Calculated properties

Calculations on LaBiO2Cl2 in Pmma with PBEsol ΔSCF, scaled to measurement yield an estimated lowest 4f→5d absorption energy of Ce³⁺ of 3.83 eV.